Computed values

Calculations on Cd2Zn4S3Te3 (space group Cm, monoclinic) with r2SCAN+D3(BJ)-ATM (remark: doubtful) yield a harmonic average of the effective mass of holes over crystal directions of 0.292 m0.
Calculations on TaSSe (space group P-6m2, hexagonal) with PBE+D3(BJ) (remark: doubtful) yield an average DOS within approximately ±0.4 eV of the Fermi level of 0.644 states/eV per atom.
With PBE+D3(BJ), we obtain for ordered BiSbSe1.5Te1.5 (space group Pm, monoclinic) (-1.5% biaxial strain in the (001) plane, other dimensions held) an elastic strain energy of 4.336 meV/atom and an average of the two in-plane principal stresses (tension taken as positive) of -1.568 GPa.
Calculations on ordered Mg0.5Cd0.5S (space group P3m1, trigonal) (at 4 GPa) with DFT (LDA) (remark: without LO-TO splitting) yield a maximum zone-center phonon frequency (no LO-TO splitting) of 376 cm^-1.
With SevenNet-l3i5 (machine-learned potential), we obtain for Co3PtSi4 (space group R3, rhombohedral) an E_form of -0.56 eV per atom.
With DFT-PBEsol, we obtain for Co3Pt2Cu3 (space group P-4m2) (+0.75% uniaxial strain along [001]) a mean transverse normal strain of -0.300 %.
Calculations on Ga3AlP3As (space group Cm) with MACE-MPA-0 (machine-learned potential) yield an average volume per atom of 21.5 Å³ per atom.
With PBE+D3(BJ), we obtain for AuCu9Ga2 (space group P3m1, trigonal) (-0.8% biaxial strain in the (0001) plane) (remark: doubtful) an average DOS within approximately ±0.4 eV of the Fermi level of 0.322 states/eV per atom.
With rev-vdW-DF2, we obtain for ordered TiS0.5Se1.5 (space group P3m1, trigonal) (remark: doubtful) an average DOS within approximately ±0.2 eV of the Fermi level of 0.281 states/eV per atom.
With DFT-PBEsol, we obtain for MnRuCo2Sn2 (space group P-3m1, trigonal) (on the lattice of MnRuCo2Ge2) a total magnetic moment per atom of 0.84 μB/atom.
Calculations on PbTiO2S (space group P4/mmm, tetragonal) with DFT-PBE yield a calculated band gap Eg of 0.26 eV.
With DFT-PBEsol, we obtain for Cu2TlS2 (space group I4/mmm) an E_form of -0.29 eV per atom.
With DFT-PBE, we obtain for MoNbCN (space group P4/mmm, tetragonal) an average DOS within approximately ±0.2 eV of the Fermi level of 0.659 states/eV per atom and an average vF of 5.087 10⁵ m/s.
With DFT-r2SCAN, we obtain for WMo2N3 (space group P-3m1) (+1% uniaxial strain along [0001]) an average DOS within approximately ±0.4 eV of the Fermi level of 0.463 states/eV per atom, an elastic strain energy of 1.941 meV/atom and a uniaxial normal stress (compression negative) of 6.114 GPa.
With rigid-ion Morse (force field), we obtain for AlSc3O6 (space group R3, rhombohedral) (+1.5% uniaxial strain along [0001]) an average volume per atom of 11.0 Å³ per atom.
With CHGNet 0.3.0 (machine-learned potential), we obtain for ZrTi2O6 (space group C2, monoclinic) an average volume per atom of 21.8 Å³ per atom.
Calculations on RbBaInP2 (space group P-4m2, tetragonal) with DFT-PBEsol yield a mass density of 3.400 g/cm3, a ⟨dNN⟩ of 3.042 Å, a unit cell dimension a of 5.024 Å, a cell parameter along the c axis of 7.731 Å and a mean Ba-site bond distance (CN = 4) of 2.947 Å.
With rigid-ion Morse (force field), we obtain for ordered Ba0.875Ca0.125SnO3 (space group Pm-3m, cubic) a polycrystalline longitudinal elastic wave velocity vl of 6.290 km s⁻¹, a polycrystalline transverse sound velocity of 3.614 km s⁻¹ and a Debye temperature from elastic constants of 496.9 K.
With PET-OMat-S (machine-learned potential), we obtain for HfTaTi2Si4 (space group Pmmm) (at 6 GPa) an average volume per atom of 15.1 Å³ per atom.
Calculations on antifluorite dilithium telluride (at 6 GPa) with DFT-PBE yield an average volume per atom of 19.5 Å³ per atom. As measured, Li2Te (Fm-3m) at ambient pressure has a volume of 22.93 Å³/atom (diffraction).
Calculations on VMoN2 (space group P-6m2) (on the lattice of NbMoN2) with TPSS yield an average DOS within approximately ±0.2 eV of the Fermi level of 0.503 states/eV per atom and an average vF of 3.140 10⁵ m/s.
Calculations on Sn2S3O12 (space group R-3, rhombohedral) (-1% biaxial strain in the (0001) plane) with rev-vdW-DF2 yield an average volume per atom of 14.2 Å³ per atom.
With CHGNet 0.3.0 (machine-learned potential), we obtain for SnSTe (space group F-43m, cubic) an elastic stiffness constant C11 of 2.47 GPa, an elastic stiffness constant C12 of 4.58 GPa and an elastic stiffness constant C44 of -0.31 GPa.
Calculations on rock-salt chromium(III) nitride (space group Fm-3m, cubic) with WC (remark: not the ground state) yield an average DOS within approximately ±0.2 eV of the Fermi level of 1.172 states/eV per atom, an average vF of 2.473 10⁵ m/s, a DOS spin polarization near EF of 56.94 % and a highest spin moment of any atom of 1.775 Bohr magnetons. As measured, it has an ordered moment of 2.4 μB (for Cr, in the orthorhombic phase below the Néel point, by neutron diffraction).